Calculated properties

| Formula | Symmetry | Case | Method | Remark | Result | expt. |
|---|---|---|---|---|---|---|
| MnNiAs2 | P-3m1 | -3.6% biaxial strain in the (0001) plane, other dimensions held | optB88-vdW | not the ground state | D(E) averaged from about 0.2 eV below to about 0.2 eV above EF 0.529 states/eV per atom; average band velocity magnitude at EF 4.651 10⁵ m/s; spin polarization near the Fermi level -19.83 %; maximum local spin moment 2.146 μB | - |
| T′-CuSm2O4 | - | - | DFT (PBEsol) | - | D(E) averaged from about 0.2 eV below to about 0.2 eV above EF 1.633 states/eV per atom; spin polarization near the Fermi level 95.06 %; maximum local spin moment 4.968 μB | ordered moment 0.37 μB (layered cuprate, for Sm) |
| Mg3CO | Cmme | at 16 GPa | DFT-LDA | - | D(E) averaged from about 0.2 eV below to about 0.2 eV above EF 0.102 states/eV per atom | - |
| barium magnesium iridium oxide Ba2MgIrO6 | Fm-3m, cubic | under 20 GPa | DFT (PBE) | not the ground state | D(E) averaged from about 0.2 eV below to about 0.2 eV above EF 0.487 states/eV per atom; spin polarization near the Fermi level 18.99 %; maximum local spin moment 1.035 μB | - |
| palladium nickel germanide PdNiGe2 | Pmn21, orthorhombic | ε_[001] = -0.5%, uniaxial | DFT-LDA | - | D(E) averaged from about 0.2 eV below to about 0.2 eV above EF 0.327 states/eV per atom | - |
| VHI | P63/mmc, hexagonal | - | DFT-LDA | - | D(E) averaged from about 0.2 eV below to about 0.2 eV above EF 1.065 states/eV per atom; spin polarization near the Fermi level 99.92 %; maximum local spin moment 2.498 μB | - |
| SbSe3 | P4/mmm | - | DFT (PBEsol) | - | D(E) averaged from about 0.2 eV below to about 0.2 eV above EF 0.557 states/eV per atom | - |
| Ti2CuAl intermetallic | P4/mmm, tetragonal | (001)-plane biaxial strain: +1%, cell clamped out of plane | DFT (PBE) | - | D(E) averaged from about 0.2 eV below to about 0.2 eV above EF 1.025 states/eV per atom | - |
| IrCu intermetallic | P-6m2, hexagonal | - | DFT (r2SCAN) | - | D(E) averaged from about 0.2 eV below to about 0.2 eV above EF 1.141 states/eV per atom; average band velocity magnitude at EF 3.192 10⁵ m/s | - |
| InTe | Fm-3m | - | PBE+D3(BJ) | - | D(E) averaged from about 0.2 eV below to about 0.2 eV above EF 0.470 states/eV per atom; average band velocity magnitude at EF 9.806 10⁵ m/s | - |
| WSiC2 | P3m1 | - | PBEsol+SOC | - | D(E) averaged from about 0.2 eV below to about 0.2 eV above EF 0.257 states/eV per atom; average band velocity magnitude at EF 4.619 10⁵ m/s | - |
| scandium mercury aluminum carbide Sc6HgAlC2 | P4/mmm, tetragonal | -0.75% isotropic strain within the (001) plane | LDA (VWN) | - | D(E) averaged from about 0.2 eV below to about 0.2 eV above EF 0.732 states/eV per atom | - |
| ordered In0.5Ga0.5SbN2 | Pm, monoclinic | - | DFT (r2SCAN) | - | D(E) averaged from about 0.2 eV below to about 0.2 eV above EF 0.058 states/eV per atom | - |
| MoW2 | I4/mmm | - | PBE+SOC | - | D(E) averaged from about 0.2 eV below to about 0.2 eV above EF 0.495 states/eV per atom; average band velocity magnitude at EF 7.122 10⁵ m/s | - |
| TiCoNi2Ge4 | Pm | - | rSCAN | - | D(E) averaged from about 0.2 eV below to about 0.2 eV above EF 0.582 states/eV per atom | - |
| PdAu intermetallic | R-3m, rhombohedral | +2.25% isotropic strain within the (10-10) plane | DFT (r2SCAN) | - | D(E) averaged from about 0.2 eV below to about 0.2 eV above EF 0.572 states/eV per atom; average band velocity magnitude at EF 5.615 10⁵ m/s | - |
| vanadium tin sulfide VSnS4 | - | freestanding sheet, biaxial in-plane strain ε = +1.5% | DFT (PBEsol) | - | D(E) averaged from about 0.2 eV below to about 0.2 eV above EF 0.405 states/eV per atom; spin polarization near the Fermi level 56.46 %; maximum local spin moment 0.700 μB; strain energy 3.970 meV atom⁻¹; average in-plane stress σ2D (+ tensile, − compressive) 1.278 N/m | - |
| simple cubic Sb | - | - | SCAN | doubtful | D(E) averaged from about 0.2 eV below to about 0.2 eV above EF 0.487 states/eV per atom | - |
| W | Im-3m | - | rVV10 | - | D(E) averaged from about 0.2 eV below to about 0.2 eV above EF 0.442 states/eV per atom; average band velocity magnitude at EF 7.826 10⁵ m/s | - |
| Co2Cu intermetallic | I4/mcm, tetragonal | - | DFT (PBEsol) | - | D(E) averaged from about 0.2 eV below to about 0.2 eV above EF 1.097 states/eV per atom; spin polarization near the Fermi level -70.15 %; maximum local spin moment 1.699 μB | - |
| Cu2GeTe3 | Imm2 | -1% biaxial strain in the (100) plane | DFT (PBEsol) | - | D(E) averaged from about 0.2 eV below to about 0.2 eV above EF 0.188 states/eV per atom; strain energy 1.529 meV atom⁻¹; direction-averaged in-plane stress σip (positive for tension) -0.860 GPa | - |
| epsilon-W2C | - | +1.2% isotropic strain within the (10-10) plane | DFT (PBE) | - | D(E) averaged from about 0.2 eV below to about 0.2 eV above EF 0.586 states/eV per atom | - |
| Fe6CoNi | Amm2 | +0.5% biaxial strain in the (001) plane | vdW-DF | - | D(E) averaged from about 0.2 eV below to about 0.2 eV above EF 0.928 states/eV per atom; spin polarization near the Fermi level -42.28 %; maximum local spin moment 2.548 μB | - |
| VPd3 | Pm-3m | - | rSCAN | not the ground state | D(E) averaged from about 0.2 eV below to about 0.2 eV above EF 0.818 states/eV per atom; average band velocity magnitude at EF 3.020 10⁵ m/s; spin polarization near the Fermi level 62.82 %; maximum local spin moment 1.589 μB | - |
| copper tin antimonide CuSn8Sb | C222, orthorhombic | - | DFT (PBEsol) | doubtful | D(E) averaged from about 0.2 eV below to about 0.2 eV above EF 0.556 states/eV per atom | - |
| CoPd intermetallic | P3m1, trigonal | - | DFT (PBE) | - | D(E) averaged from about 0.2 eV below to about 0.2 eV above EF 1.034 states/eV per atom; spin polarization near the Fermi level -69.87 %; maximum local spin moment 2.044 μB | CoPd (phase not stated): ordered moment 1.97 μB (for Co, neutron diffraction) |
| Nb3Sb | Pm-3n | -1% biaxial strain in the (111) plane | DFT (r2SCAN) | - | D(E) averaged from about 0.2 eV below to about 0.2 eV above EF 0.529 states/eV per atom; strain energy 3.337 meV atom⁻¹; direction-averaged in-plane stress σip (positive for tension) -2.971 GPa | - |
| Cu6InBi intermetallic | Pmm2, orthorhombic | (001)-plane biaxial strain: +3%, cell clamped out of plane | DFT (PBE) | - | D(E) averaged from about 0.2 eV below to about 0.2 eV above EF 0.307 states/eV per atom; strain energy 15.76 meV atom⁻¹; direction-averaged in-plane stress σip (positive for tension) 5.270 GPa | - |
| SnSi2CGe2 | Imm2, orthorhombic | +1% isotropic strain within the (001) plane | DFT-LDA | doubtful: the k-mesh, or the interpolation on it, may be too coarse | D(E) averaged from about 0.2 eV below to about 0.2 eV above EF 0.223 states/eV per atom | - |
| niobium molybdenum selenide NbMoSe4 | P-6m2, hexagonal | - | DFT-LDA | - | D(E) averaged from about 0.2 eV below to about 0.2 eV above EF 0.489 states/eV per atom | - |
| ordered Ba0.5Ca0.5CuSi | Pmm2, orthorhombic | lattice parameters set to BaCaAu2Si2 values | RPBE | - | D(E) averaged from about 0.2 eV below to about 0.2 eV above EF 0.650 states/eV per atom | - |
| lutetium titanium silicide LuTiSi | P4/nmm, tetragonal | - | DFT (PBE) | - | D(E) averaged from about 0.2 eV below to about 0.2 eV above EF 0.892 states/eV per atom | - |